PBE run on LaYScAlO6 (R3), +2.4% biaxial strain in the (10-10) plane (remark: doubtful) finished: electron effective mass = 3.97 m_e
r2SCAN run on Ta2NbPSe10 (Pmm2, No. 25) (remark: doubtful: it includes the strain energy of another functional's geometry) finished: formation energy per atom = -0.27 eV per atom
PBE run on ZnSnO3 (zinc tin oxide) (R-3, No. 148), on the lattice of ZnGeO3 finished: bulk modulus B0 = 281 GPa
PET-MAD-S 1.6 (machine-learned potential) run on GaAlNAs (P3m1, No. 156), -1.6% biaxial strain in the (0001) plane finished: strain energy per atom = 4.915 meV/atom, mean biaxial stress (tension positive) = -3.094 GPa
r2SCAN run on Ag2HfMoF12 (silver hafnium molybdenum fluoride) (Cmmm, No. 65) (remark: doubtful: the gap is so narrow that the bands may be crossed or inverted) finished: calculated minimum direct energy gap = 0.038 eV
HSE06 run on MgFe2O4 (magnesium iron oxide) (I41/amd, No. 141), -1.6% uniaxial strain along [100] finished: magnetization M = 0.00 μ_B/atom [measured: unstrained MgFe2O4 (spinel, Fd-3m): saturation moment per atom 0.157 μB]
LDA run on hcp Ni (P63/mmc) finished: density of states N(E) averaged over approximately EF ± 0.2 eV = 1.901 states/eV per atom, DOS spin polarization near EF = -82.93 %, max. atomic spin moment ms = 0.624 μ_B, total energy with respect to the face-centered cubic phase = 24.16 meV/atom [measured: Ni (Fm-3m): ordered moment 0.6 μB (for Ni, reduced to saturation at 0 K)]
WC run on B4AlSbAs4 (Cm, No. 8), +4.5% shear strain between [010] and [001] finished: harmonic mean of the directional hole effective masses = 0.243 m_e
PBE run on CdSnO3 (R32), at 5 GPa finished: average volume per atom = 13.2 Å3/atom
BLYP+D3 run on β-GaSe (P63/mmc, No. 194) finished: average volume per atom = 26.3 Å3/atom [measured: volume 24.24 Å³/atom (diffraction)]
PBEsol run on CsCu2Br3 (Cmcm) finished: average volume per atom = 28.1 Å3/atom [measured: volume 29.52 Å³/atom (diffraction)]
PBEsol run on GaNbCGe (P3m1, No. 156), at 1.5 GPa (remark: doubtful: the result may have an error that comes from the set-up or the analysis) finished: average distance from the Nb site to its first coordination shell = 2.529 Å
PBE run on NaFeF3 (sodium iron fluoride) (Cmcm, No. 63), spins alternating (001) planes finished: magnetization M = 0.00 μ_B/atom
LDA run on CuInCl4 (C2/m) (remark: doubtful) finished: harmonic mean of the directional hole effective masses = 2.376 m_e
PBEsol run on Pb2TiSnO6 (lead titanium tin oxide) (I4/m, No. 87), at 8 GPa finished: a-axis lattice constant = 5.532 Å, c-axis lattice parameter = 7.983 Å, density ρ = 9.203 g/cc, mean NN distance = 2.075 Å
PET-MAD-S 1.6 (machine-learned potential) run on NbMoN2 (niobium molybdenum nitride) (R-3m, No. 166) (remark: doubtful: it relaxed to a cell whose proportions differ from the given one's by over 8%; without LO-TO splitting) finished: ω_max(Γ) = 496 cm⁻¹
PBEsol run on SrCaTi2O6 (strontium calcium titanium oxide) (P4/mmm, No. 123) finished: formation energy per atom = -3.20 eV per atom
PBEsol run on HfO2 (hafnium oxide) (P3121, No. 152), +4.5% shear strain between [11-20] and [1-100] finished: mean NN distance = 1.935 Å, distance from oxygen to the closest atom in its first coordination shell = 1.930 Å, longest O–neighbour distance in the first coordination sphere = 1.943 Å
PBE run on LuAgV4O12 (lutetium silver vanadium oxide) (P-1, No. 2) (remark: doubtful: it includes the strain energy of another functional's geometry) finished: formation energy per atom = -2.39 eV per atom
PET-OMat-S (machine-learned potential) run on Li4Cl3Br (R-3m, No. 166), at 4 GPa finished: average volume per atom = 16.2 Å3/atom
PBEsol run on AlMoN2 (aluminum molybdenum nitride) (P-3m1, No. 164) finished: density of states N(E) averaged over approximately EF ± 0.2 eV = 0.280 states/eV per atom, mean magnitude of the group velocity on the Fermi surface = 6.473 10⁵ m/s
SevenNet-0 (machine-learned potential) run on fcc Al, -1.2% biaxial strain in the (110) plane finished: strain energy per atom = 1.531 meV/atom, mean biaxial stress (tension positive) = -1.244 GPa
PBE run on TlGaSeTe (Fmmm) finished: calculated energy gap = 0.48 eV
BLYP run on rock-salt HfN (Fm-3m) finished: formation energy per atom = -1.65 eV per atom [measured: formation enthalpy -88.2 kcal/mol, or -1.91 eV/atom (B1, 298 K)]